1. 3C-GaP: PET-OMat-S (machine-learned potential) enthalpy of formation -0.42 eV atom⁻¹; vs experiment: formation enthalpy -103.2 kJ/mol, or -0.5348 eV/atom (298 K, tin solution calorimetry)